| compound | symmetry | observed | theory | result |
|---|---|---|---|---|
| Heusler Co2TiSn | Fm-3m | ordered moment 1.03 μB (for Co, Moment per Co) | vdW-DF2 | local spin moment on Co 1.08 Bohr magnetons; local spin moment on Ti 0.05 Bohr magnetons |
| Co3 O4 | No. 227 | ordered moment 3.02 μB (normal spinel, for Co) | revTPSS | local spin moment on Co 2.23 Bohr magnetons |